Simulation summary

ordered Cd0.8Zn0.2Te in Cm, monoclinic, As dopant on a Te site (site 5 of 5), 1 in 15 | MACE-MPA-0 (machine-learned potential) | substitutional energy: 0.81 eV
Sb2S3 (antimony trisulfide) in R-3m, rhombohedral, 2D slab, 3 layers | HSE06@PBE | calculated VBM–CBM gap: 0.72 eV; vs measured: bulk Sb2S3 (orthorhombic, Pnma): band gap 1.72 eV (298 K, direct)
Pd in Fm-3m | GGA-PBE | isotropic shear modulus μ (Hill approximation): 42.19 GPa | Hill-averaged Young's modulus: 116.8 GPa | second-order elastic constant C11: 199.8 GPa | second-order elastic constant C12: 153.7 GPa | second-order elastic constant C44: 63.18 GPa | maximum zone-centre phonon frequency ω_max of the modelled cell: 208.9 cm^-1; vs measured: shear modulus 44 GPa (ultrasonic pulse-echo overlap), Young's modulus 117 GPa (99.5% purity), C11 226.51 GPa (single crystal, 220 K), C12 176 GPa (fcc, 298 K), C44 71.2 GPa (fcc, 0 K)
SnGeSeTe in Cm, monoclinic | r²SCAN | mean atomic volume: 28.3 Å^3/atom
AuAg9In2 in P4/mmm, tetragonal, Pb dopant on an In site, 1 in 4 | GGA-PBEsol (remark: doubtful) | N(E) within ~0.4 eV of E_F: 0.301 states/eV per atom
alpha-quartz-type beryllium fluoride(0001), 5.3 Å film | r²SCAN | ionisation energy: 10.07 eV
hcp Cd in P63/mmc, (0001) surface, 13.2 Å film | GGA-PBEsol | γ_surf: 0.33 J/m2; vs measured: Cd (phase not stated): mean surface energy 0.67 J/m² (573 K)
In5AlP6 in P1, triclinic, neutral Al-on-In antisite defect (site 3 of 5), 24-atom cell, from the pure elements | PBE+D3(BJ) (remark: doubtful: it includes the strain energy of another functional's geometry) | defect formation enthalpy ΔH_f: -0.78 eV
HfMo2Si6 in C222, (001) surface, 13.0 Å film | GGA-PBEsol | N(E) within ~0.2 eV of E_F: 0.400 states/eV per atom
W2MoGe2Si4 in Fmm2 | r²SCAN | N(E) within ~0.2 eV of E_F: 0.077 states/eV per atom
Ni2PClBr2 in Pmm2, orthorhombic | PBE+D3(BJ) | formation energy: -0.36 eV per atom
β-MoSi2 in P6222, (0001) surface, 11.0 Å film | GGA-PBE (remark: doubtful: it includes the strain energy of another functional's geometry) | γ_surf: 2.01 J/m2
ordered SnS0.75Se1.25 in Pm, monoclinic, 2D slab, 2 layers | r2SCAN+D3(BJ) (remark: doubtful) | m_e*: 0.34 mₑ
ordered Zr0.2Ti0.8N in C2/m, monoclinic | DFT-LDA | N(E) within ~0.4 eV of E_F: 0.412 states/eV per atom
HfZrNi2Sn2 in R3m | PET-OMat-S (machine-learned potential) | bulk modulus B_0: 121 GPa
Mg2ZnCd3O6 in Cm, monoclinic | MACE-MPA-0 (machine-learned potential) | mean atomic volume: 14.5 Å^3/atom